First-principles data

crystal; symmetry; case; method; remark; result; experiment
monoclinic Ge2 Sb4 Se1 Te7; Cm; -; HSE06@PBE; doubtful: the step to a band edge, which was taken from another method's bands, may not hold here; calculated direct gap Eg,dir 0.369 eV; -
β-Si3N4; -; carbon incorporated on the nitrogen sublattice (site 1 of 2), sublattice concentration 1/16; PBE; -; "unit-cell edge length a 7.723 Å; c-axis length 2.920 Å; doped-site bond distance d_avg, averaged over the 3 nearest neighbours 1.824 Å; change in average atomic volume 1.449 %"; -
half-Heusler ZrCoBi; -; (110) surface, t_film = 11.0 Å; SCAN; -; IP 4.13 eV; -
B2 IrAl; -; -; PBE; doubtful: it includes the strain energy of another functional's geometry; formation enthalpy -0.92 eV per atom; formation enthalpy -185 kJ/mol (give or take 0.018, by direct synthesis calorimetry)
tetragonal Mg1 O2 Zn1; P4/mmm; (110) surface, t_film = 17.0 Å; HSE06; -; electron affinity 2.51 eV; -
orthorhombic Co2 Ni1 Si6; Immm; neutral cobalt antisite on the nickel site, 36 atoms per supercell; PBE; -; density of states within about 0.4 eV of the Fermi energy 0.278 states/eV per atom; -
rhombohedral Au3 Ni3 Sn2; R-3m; zinc incorporated on the gold sublattice (8-fold site), dopant: Zn, 16.7%; vdW-DF-cx; -; density of states within about 0.4 eV of the Fermi energy 0.471 states/eV per atom; -
triclinic O2 Si1; P1; silver incorporated on the silicon sublattice (site 4 of 4), sublattice concentration 1/8; PBE; -; "unit-cell edge length a 5.194 Å; lattice parameter b 7.002 Å; c-axis length 7.003 Å; doped-site bond distance d_avg, averaged over the 4 nearest neighbours 2.036 Å; change in average atomic volume -2.254 %"; -